First-principles data

We ran r²SCAN on Cs2KMnF6 (I4/mmm) (remark: the magnetic order is undecided) and found that its magnetization M is 0.40 μB/atom.
We ran HSE06+D3 on POBr3 (Pnma) and found that its magnetization M is 0.00 μB/atom.
We ran r²SCAN on CsBaCuC4 (R3m) and found that its V/N is 26.4 Å³ per atom.
We ran r²SCAN+rVV10 on CaBiO2I (I4mm) and found that its crystal density is 6.44 g/cm³, its formation energy ΔEcp relative to the most competing phases is 11 meV atom⁻¹ and its crystal binding energy relative to isolated atoms is 4.42 eV atom⁻¹.
We ran r²SCAN+rVV10 on HgB2O3 (P-1) and found that its V/N is 13.2 Å³ per atom.
We ran HSE on SrBeF4 (I41/amd) and found that its computed band gap Eg is 9.86 eV.
We ran r²SCAN+U on Tl3CoF6 (R-3m) and found that its V/N is 18.9 Å³ per atom.
We ran r²SCAN on La2MgAg2 (P4/mbm) and found that its ΔHf is -0.26 eV atom⁻¹.
When Tl2HfSe3 (P21/m) is calculated with r²SCAN, the shear modulus is 15 GPa and the Young's modulus (Y) is 39 GPa.
We ran r²SCAN+rVV10 on La3YSe6 (R-3c) and found that its V/N is 27.1 Å³ per atom.
When Hf3VNi2Si4 (Cm) is calculated with r²SCAN, the crystal density is 9.15 g/cm³, the crystal binding energy relative to isolated atoms is 5.96 eV atom⁻¹ and the DOS at the Fermi level is 0.49 per eV per atom.
When SbSeI (Pnma) is calculated with r²SCAN+rVV10, the crystal density is 5.67 g/cm³, the formation energy ΔEcp relative to the most competing phases is -42 meV atom⁻¹ and the crystal binding energy relative to isolated atoms is 2.68 eV atom⁻¹. In experiments on it, the density is 5.8 g/cm³ (single crystal).
We ran r²SCAN on URe2SiC (Cmcm) and found that its maximum atomic magnetic moment μ_max is 2.06 Bohr magnetons, its magnetic polarization J is 0.00 T and its absolute spin polarisation at the Fermi level is 0.0 %.
When BaCdO2 (I-42d) is calculated with GGA-PBE, the ΔHf is -1.75 eV atom⁻¹.
We ran r²SCAN+rVV10 on SiPS (Cmm2) and found that its magnetization M is 0.00 μB/atom.
We ran GGA-PBE on CeTa2B6 (Immm) and found that its V/N is 11.1 Å³ per atom.
We ran HSE on NaMgF3 (Cmcm) and found that its V/N is 11.2 Å³ per atom. Experiment gives NaMgF3 (Pnma) a volume of 11.15 Å³/atom (50 K, diffraction).
When rhombohedral K2Sn2O3 is calculated with HSE, the computed minimum direct band gap is 1.73 eV.
When BaAc2S4 (I-42d) is calculated with r²SCAN, the V/N is 27.5 Å³ per atom.
When Fe7P (Im-3m) is calculated with r²SCAN, the V/N is 11.6 Å³ per atom.
We ran r²SCAN+rVV10 on Lu2HgSe4 (P2/m) and found that its magnetization M is 0.00 μB/atom.
When TiSnS3 (Pnma) is calculated with HSE, the computed band gap Eg is 0.87 eV.
We ran HSE on Ca3SeS2 (P-3m1) and found that its computed band gap Eg is 3.11 eV.
When Sr3Mn4O9 (P-6m2) is calculated with r²SCAN+U, the maximum atomic magnetic moment μ_max is 4.19 Bohr magnetons, the magnetic polarization J is 0.00 T and the E(lowest non-FM order) − E(FM) is -69 meV per magnetic atom.
We ran HSEsol on ZnTe (F-43m) and found that its computed band gap Eg is 2.22 eV. As measured, it has a band gap of 2.26 eV (298 K).
We ran r²SCAN on Ba4CdS5 (I4/m) and found that its magnetization M is 0.00 μB/atom.
We ran r²SCAN on La2LuAlO6 (P21/c) (spin polarisation off) and found that its ΔHf is -3.65 eV atom⁻¹.
When CsSnI3 (Pnma) is calculated with r²SCAN, the bulk modulus B0 is 16 GPa.
We ran GGA-PBE on K2CrTiN4 (I-4) and found that its ΔHf is -0.67 eV atom⁻¹.
When Ce3N4 (R-3m) is calculated with HSE, the computed band gap Eg is 2.08 eV.
We ran r²SCAN on Ra3FeO5 (I422) and found that its ΔHf is -2.40 eV atom⁻¹.
When HfCoAl (Pnma) is calculated with r²SCAN, the magnetization M is 0.00 μB/atom.